DFT results

When HfSn5N8 (space group R-3m, No. 166) is calculated with GLLB-SC (remark: doubtful), the directional harmonic mean hole mass ⟨1/mh*⟩⁻¹ is 1.236 m₀. When Ta2Al3Ti2 (space group R-3m, No. 166) is calculated with HSE, the enthalpy of formation is -0.1 eV/atom. When Hf6SnBi2 (space group P-62m) (P-62m order with 42% unlike pairs) is calculated with GGA-PBEsol (remark: doubtful: a label or description may not fit the structure that was computed), the energy per atom referenced to the P-62m-ordered phase with 50% unlike pairs is 28.73 meV per atom. We ran GGA-PBEsol on CaMgPH (space group R-3m, No. 166) ((0001) in-plane biaxial strain of +2%) and found that its electron effective mass is 0.47 m₀. We ran SCAN0 on ordered In0.5Al0.25Ga0.25S (space group P1, No. 1) and found that its calculated band-gap energy is 1.8 eV. When UCu2Si2 (space group P4/nmm, No. 129) is calculated with PBEsol+SOC, the net spin moment is 0.4 μ_B/atom. In the lab, UCu2Si2 (I4/mmm) shows a saturation moment per atom of 0.31 μB (single crystal, 4.2 K, magnetisation). We ran GGA-PBEsol on Fe2Co2Pd3 (space group R3m) and found that its enthalpy of formation is 0.1 eV/atom. When ordered Sr0.75Ca0.25Se (space group Pm-3m, No. 221) is calculated with GGA-PBEsol, the cell length a is 6.132 Å, the ρ is 4.456 g/cm^3, the nearest-neighbor distance averaged over all atoms is 3.066 Å, the shortest Sr–X distance (X in the first shell) is 3.066 Å and the distance from Sr to its farthest first-shell neighbor is 3.066 Å. We ran r²SCAN on ordered Zr0.5Ti0.5Co (space group Fm-3m, No. 225) ((111) in-plane biaxial strain of -2.4%) and found that its average DOS within approximately ±0.2 eV of the Fermi level is 0.597 states/eV per atom, its average band velocity magnitude at EF is 3.375 10⁵ m/s, its spin polarisation of the electronic states near the Fermi level is 56.32 %, its largest on-site spin moment is 1.392 μB, its E_strained − E_unstrained is 13.29 meV per atom and its mean in-plane stress (negative in compression) is -5.760 GPa. We ran rMS-RPBEl on YbSrTi2O6 (space group I-42m, No. 121) (external pressure of 4 GPa) (remark: 4f levels left out) and found that its calculated band-gap energy is 2.7 eV. When RuMn2Al3 (space group P4/mmm) is calculated with SevenNet-l3i5 (machine-learned potential) (remark: without LO-TO splitting), the highest-frequency Γ mode without LO–TO splitting is 338 1/cm. When ordered K1.5Rb1.5H2F (space group C2, No. 5) is calculated with r2SCAN+D4+SOC, the calculated band-gap energy is 4.0 eV.